Computed values

| crystal | space group | functional | result | measured |
|---|---|---|---|---|
| orthorhombic BaFe2O4 (barium monoferrite) | Cmc2_1, No. 36 | r²SCAN+U | mass density 4.77 g cm⁻³; E_hull (compound itself excluded from the hull) -25 meV per atom | density = 4.806 g/cm³ (orthorhombic, X-ray density, XRD Rietveld refinement) |
| W3MoSi8 | C222 | r2SCAN | enthalpy of formation -0.23 eV/atom | - |
| trigonal Ca2CdWO6 | P-31c, No. 163 | r²SCAN+U | magnetization M 0.00 μB/atom | - |
| orthorhombic MnCoP | Pnma, No. 62 | r2SCAN | maximum on-site magnetic moment 3.14 μ_B; magnitude of the spin polarisation of the Fermi-level density of states 48 % | - |
| tetragonal CsFeO2 | I-42d, No. 122 | PBEsol | energy width W of the d bands nearest the Fermi level 3.18 eV; largest transfer integral within the frontier d-band manifold 0.566 eV; on-site energy spread within the frontier d manifold 0.73 eV | - |
| Ag3Co2F7 | C2/m | r²SCAN+U | mass density 6.34 g cm⁻³; E_hull (compound itself excluded from the hull) 32 meV per atom | - |
| Cs2CrSe2 | Ibam | r2SCAN | atomic volume 36.7 Å³/atom | - |
| tetragonal KFeS2 (potassium dithioferrate) | I-42d, No. 122 | PBE | calculated bandgap 0.40 eV | KFeS2 (C2/c): band gap = 0.35 eV |
| Sr2Ni2O5 | Pbam | r2SCAN | atomic volume 12.1 Å³/atom | - |
| Sc3Ni2Si3 | Cmcm | PBE | atomic volume 15.8 Å³/atom | volume = 15.80 Å³/atom (diffraction) |
| rhombohedral Li4Mn3O8 | R-3m, No. 166 | r²SCAN+U | modulus of elasticity in shear 61 GPa; Young's modulus E 155 GPa | - |
| Ag3CoF6 | C2/m | r²SCAN+U | enthalpy of formation -1.50 eV/atom | - |
| monoclinic B2S2O9 | C2, No. 5 | r²SCAN+rVV10 | atomic volume 10.4 Å³/atom | - |
| spinel cobalt orthotitanate | Fd-3m, No. 227 | r²SCAN+U | atomic volume 10.8 Å³/atom | - |
| rhombohedral Na2WTcO6 | R3, No. 146 | r²SCAN+rVV10 | enthalpy of formation -2.09 eV/atom | - |
| SrCaSb | Pnma | r²SCAN+rVV10 | enthalpy of formation -1.04 eV/atom | - |
| monoclinic CsPdAgAs2 | P2_1/m, No. 11 | r2SCAN | magnetization M 0.00 μB/atom | - |
| triclinic Cs2RbAs7 | P1, No. 1 | r2SCAN | atomic volume 39.2 Å³/atom | - |
| hexagonal Hf5Pt3 | P6_3/mcm, No. 193 | r2SCAN | mass density 15.91 g cm⁻³; E_hull (compound itself excluded from the hull) 25 meV per atom; cohesive energy per atom 7.02 eV/atom; total density of states (TDOS) at EF 0.52 per eV per atom | - |
| triclinic (S2Cl)(AsF6) | P1, No. 1 | r²SCAN+D4 | enthalpy of formation -1.62 eV/atom | - |
| triclinic LiNi2MnO4 | P1, No. 1 | r²SCAN+U | magnetization M 0.75 μB/atom | - |
| orthorhombic Na2SiO3 (sodium metasilicate) | Cmc2_1, No. 36 | r2SCAN | mass density 2.65 g cm⁻³; E_hull (compound itself excluded from the hull) -46 meV per atom; cohesive energy per atom 5.11 eV/atom | density = 2.614 g/cm³ |
| trigonal Co2GaGe2 | P-3m1, No. 164 | r2SCAN | calculated bandgap 0.00 eV | - |
| tetragonal LuNiC | P4_2/mmc, No. 131 | r2SCAN | enthalpy of formation -0.49 eV/atom | - |
| half-Heusler LiMgBi | - | HSEsol | magnetization M 0.00 μB/atom | - |
| rhombohedral Ca2Ge2ICl5 | R-3m, No. 166 | r²SCAN+rVV10 | mass density 3.06 g cm⁻³; E_hull (compound itself excluded from the hull) 44 meV per atom; cohesive energy per atom 3.89 eV/atom | - |
| cubic LuPd2Sn | Fm-3m, No. 225 | PBE | magnetization M 0.00 μB/atom | - |
| FeI3 | R-3 | r²SCAN+rVV10 | mass density 5.24 g cm⁻³; cohesive energy per atom 2.61 eV/atom | - |
| GdAl2Si2 | P-3m1 | PBE | compression modulus 74 GPa | - |
| PbMn7O12 | Im-3 | r2SCAN | mass density 6.38 g cm⁻³; E_hull (compound itself excluded from the hull) 12 meV per atom; cohesive energy per atom 4.96 eV/atom; total density of states (TDOS) at EF 0.13 per eV per atom | - |
| triclinic LiZr3I6 | P-1, No. 2 | r²SCAN+D3 | magnetization M 0.00 μB/atom | - |
| tetragonal HfCo4Si2 | P4_2/mnm, No. 136 | r2SCAN | mass density 8.97 g cm⁻³; E_hull (compound itself excluded from the hull) 79 meV per atom; cohesive energy per atom 5.40 eV/atom; total density of states (TDOS) at EF 0.70 per eV per atom | - |